Computed values

DFT (r2SCAN) run on Cd4Zn3S7 [Imm2], Sb substituting for S (Sb_S) (site 4 of 7), sublattice concentration 1/14 finished: substitution energy = 3.0 eV
PBEsol+DMFT run on dicobalt germanide, (100) slab, approx. thickness 7 Å, Ir instead of the outermost Co finished: calculated band gap = 0.0 eV
revTPSS run on boron nitride [F-43m], Fe substituting for B (Fe_B), sublattice concentration 1/27 (remark: doubtful: it includes the strain energy of another functional's geometry) finished: substitution energy = 7.3 eV
HISS run on K2CdGeSe4 [I-4], (100) surface, film thickness 11.3 Å finished: ionization potential = 6.3 eV
rVV10 run on 1T-tungsten diselenide [P-3m1] finished: volume = 22 Å³/atom [measured: WSe2 (P63/mmc): volume = 20.15 Å³/atom (diffraction)]
hybrid DFT (HSE06) run on RbAgC2 [P4/mmm], N substituting for C (N_C), sublattice concentration 1/16 finished: calculated widest gap near the Fermi level = 3.242 eV, calculated gap between filled and empty levels = 0.000 eV
optPBE-vdW run on Th2Al2C3 [Pnnm], (010) surface, 11.5 Å film (remark: doubtful: it includes the strain energy of another functional's geometry) finished: surface energy = 2.2 J/m2
DFT (r2SCAN) run on Sc3ZnGa3Ge2 [P-62m], (10-10) surface, film thickness 17.6 Å finished: calculated band gap = 0.0 eV
DFT (PBEsol) run on Rh3Ga [Pm-3m], (111) surface, film thickness 10.9 Å finished: surface energy = 1.8 J/m2
hybrid DFT (HSE06) run on ZrAl8B18 [C2/m], close pair (remark: doubtful: it includes the strain energy of another functional's geometry) finished: interaction energy of the pair (negative for attraction) = -0.184 eV
DFT (r2SCAN) run on Rh2PdZn3 [P4/mmm], neutral missing Zn atom (v_Zn) (8-fold site), 24-atom simulation cell finished: density of states within about 0.4 eV of the Fermi level = 0.605 states/eV per atom
DFT (r2SCAN) run on tantalum digermanide [P6222], Na substituting for Ta (Na_Ta), Na doping level: 11.1% finished: lattice constant a = 4.969 Å, lattice constant c = 6.831 Å, mean distance from the doped site to its 10 nearest neighbours = 2.833 Å, change in volume per atom = 1.351 %